Computed values

Within PW91, O6Pb2SnZr (P4/mmm) (remark: doubtful: it includes the strain energy of another functional's geometry) is found to have a ΔEf of -1.9 eV per atom.

Within DFT (PBEsol), GaInS6Sc2 (Cm) (biaxially strained by +1% in the (001) plane) is found to have a volume per atom of 21 Å3/atom.

Al2AsBSb2 (P3m1) was studied in MS2, where its hole conductivity effective mass (directional harmonic mean) equals 0.241 m_e.

α-lithium antimonide was studied in DFT-LDA, where its theoretical band gap equals 0.5 eV. Measurements on it find a band gap of 1.0 eV (hexagonal, n-type).

Within DFT (PBEsol), Ag2GaInO4 (P2/m) is found to have a ΔEf of -1.2 eV per atom.

Within PW91, ordered Ta0.5Nb0.5C (R-3m) (+2.25% [0001] uniaxial strain) is found to have a density of electronic states g(E) within roughly 0.2 eV on either side of the Fermi level of 0.341 states/eV per atom and an average Fermi velocity of 7.471 10⁵ m/s.

CuH2KS2 (P-4m2) (external pressure of 8 GPa) was studied in PBE+D3(BJ), where its density of electronic states g(E) within roughly 0.2 eV on either side of the Fermi level equals 0.021 states/eV per atom.

Within PBEsol+D3(BJ), In8SSe6Te (R3m) (remark: doubtful: the gap is so narrow that the bands may be inverted) is found to have an electron band mass of 0.07 m_e.

Within DFT-LDA, GaP (gallium phosphide) (R-3m) is found to have a volume per atom of 20 Å3/atom. In experiments on GaP (F-43m), the volume is 20.24 Å³/atom (diffraction).

Ge2SnTe3 (I4/mmm) (external pressure of 4.5 GPa) was studied in DFT (PBEsol), where its lattice parameter a equals 4.168 angstrom, its unit-cell parameter c equals 17.62 angstrom, its ρ_calc equals 7.020 g cm⁻³, its mean nearest-neighbor separation equals 2.879 angstrom, its shortest center-to-vertex distance in the Te coordination polyhedron equals 2.845 angstrom and its largest Te–ligand distance in the first coordination shell equals 3.014 angstrom.

hcp hafnium (P63/mmc) was studied in DFT-LDA, where its density of electronic states g(E) within roughly 0.2 eV on either side of the Fermi level equals 0.831 states/eV per atom and its average Fermi velocity equals 3.822 10⁵ m/s.

SnSi3C2Ge2 (Pm) was studied in PET-OMAD-S (machine-learned potential), where its volume per atom equals 16 Å3/atom.